Formula  Space group  Case  Functional  Gibbs free energy relative to the stable Pourbaix phases at 0 V and pH 7 [eV/atom]  Fraction of non-O, non-H atoms dissolved or released as gas at pH 7 and 0 V [%]  Volume of oxygen-bearing solid decomposition products relative to the original volume at 0 V and pH 7
Nb2GaC MAX phase  P63/mmc, #194  pH: 7  a Pourbaix diagram (r²SCAN, with tabulated energies of ions and oxides)  1.42  25  2.0
V4GaC3  P63/mmc, #194  pH: 7  a Pourbaix diagram (r²SCAN, with tabulated energies of ions and oxides)  0.89  38  1.5